{"compound": "chalcopyrite CGSe", "method": "hybrid DFT (HSE06)", "theoretical minimum direct energy gap [eV]": 1.36, "theoretical E_gap with SO coupling [eV]": 1.30, "density ρ [g/cm³]": 5.45, "decomposition energy ΔE_d (compound minus competing phases) [meV/atom]": -93, "experiment": "band gap 1.66 eV (bulk sample grown by CVD), band gap 1.63 eV (chalcopyrite, 298 K, one of two listed values), density 5.57 g/cm³ (chalcopyrite, 298 K)"}
{"compound": "LiBa4Mo2N7", "space_group": "P2/c", "method": "DFT (r2SCAN)", "density ρ [g/cm³]": 5.46, "decomposition energy ΔE_d (compound minus competing phases) [meV/atom]": -37, "cohesive energy per atom [eV per atom]": 4.93}
{"compound": "ErMoF6", "space_group": "Fm-3m", "system": "ion: F, by: vacancy, directions: 1", "method": "a search for hops corrected in HSE06 (with a learned potential, which alone relaxed some or all structures)", "remark": "here with no correction for the supercell's size", "activation energy for fluorine migration by the vacancy mechanism along the most favourable path, calculated with HSE06 [eV]": 0.683}
{"compound": "copper germanium sulphide (010)", "space_group": "Imm2, No. 44", "method": "DFT (r2SCAN)", "electron work function [eV]": 4.77}
{"compound": "TlIn₂GaTe₄", "space_group": "I222, No. 23", "system": "neutral Ga monovacancy", "method": "r2SCAN+rVV10", "change in net magnetic moment per vacancy [μB]": 1}
{"compound": "HfTaC", "space_group": "F4̄3m, No. 216", "method": "DFT (r2SCAN)", "formation energy per atom [eV per atom]": -0.61}
{"compound": "Fe5Co4", "space_group": "I4/mmm", "method": "DFT (r2SCAN)", "maximum on-site magnetic moment [μB]": 3.09, "magnetisation μ_0M [T]": 2.48, "Fermi-level spin polarization magnitude [%]": 20, "lowest energy among non-FM spin configurations, referenced to FM [meV per magnetic atom]": 101}
{"compound": "o-lithium manganese dioxide", "method": "hybrid DFT (HSE06)", "formation energy per atom [eV per atom]": -2.05, "experiment": "formation enthalpy -839.4 kJ/mol (powder, 300 K)"}
{"compound": "GaSi₃C₃N", "space_group": "Pm, No. 6", "method": "DD-RSH-CAM with spin-orbit coupling", "theoretical DD-RSH-CAM minimum direct gap minus fundamental gap [eV]": 0.66}
{"compound": "Ca₂InN (001)", "space_group": "Cmcm, No. 63", "method": "DFT (r2SCAN)", "electron work function [eV]": 3.33}
{"compound": "CuAlTeS", "space_group": "Cc, No. 9", "method": "DFT (r2SCAN)", "r2SCAN-calculated ε_inf": 7.51}
{"compound": "Pb₃Te₂Br₂", "space_group": "C2/m, No. 12", "method": "hybrid DFT (HSE06)", "theoretical band gap [eV]": 1.59}
{"compound": "BeCdSi2As4", "space_group": "I-4", "method": "DFT (r2SCAN)", "average volume per atom [Å3/atom]": 21.4}
{"compound": "wurtzite AlN", "space_group": "P63mc", "system": "Ge on N's site", "method": "the study of a defect (r2SCAN, along one configuration coordinate)", "full width at half-maximum (FWHM) of the defect-related PL band at 300 K [eV]": 0.57, "Huang-Rhys factor of the defect": 8.8}
{"compound": "Ca₃GeSi₂O₉", "space_group": "P1̄, No. 2", "method": "DFT (r2SCAN)", "formation energy per atom [eV per atom]": -3.02}
{"compound": "Hf3Tl", "space_group": "I4/mmm", "method": "DFT (r2SCAN)", "density ρ [g/cm³]": 14.07, "decomposition energy ΔE_d (compound minus competing phases) [meV/atom]": -5, "cohesive energy per atom [eV per atom]": 5.37, "Fermi-level density of states [per eV per atom]": 0.58}